PdBa₈N₂ [C2/m, #12] was studied in r2SCAN+rVV10, where its volume per atom equals 50.5 Å3/atom. Within r2SCAN+rVV10, Ba₂SiSe₄ [Pnma, #62] is found to have a volume per atom of 29.5 Å3/atom. Within r²SCAN, Ba6NiIn2 [P21/c] is found to have a volume per atom of 46.5 Å3/atom. Ca5Zr3F22 [P21212] was studied in r²SCAN, where its volume per atom equals 12.2 Å3/atom. Measurements on it find a volume of 12.21 Å³/atom (296 K, diffraction). Within r2SCAN+U, CsCrP₂O₈ [P-3, #147] is found to have a volume per atom of 15.2 Å3/atom. Pd₉Mn₂Te [P4/mmm, #123] was studied in r²SCAN, where its volume per atom equals 15.5 Å3/atom. Ga₂ZnIr₂TiLi₂ [P-4m2, #115] was studied in r²SCAN, where its volume per atom equals 13.8 Å3/atom. Zn₅Zr₆Hf [Immm, #71] was studied in r²SCAN, where its volume per atom equals 19.1 Å3/atom. Within r²SCAN, CoScY₂Ca [P4/mmm, #123] is found to have a volume per atom of 28.6 Å3/atom. Within r2SCAN+rVV10, zinc indium telluride (ZnIn₂Te₄) [I-42m, #121] is found to have a volume per atom of 33.6 Å3/atom. Within r²SCAN, Ni₆HfSb [P4/mmm, #123] is found to have a volume per atom of 12.6 Å3/atom. Within r²SCAN, ZnAu₂Sc₂ [P4/mbm, #127] is found to have a volume per atom of 19.4 Å3/atom.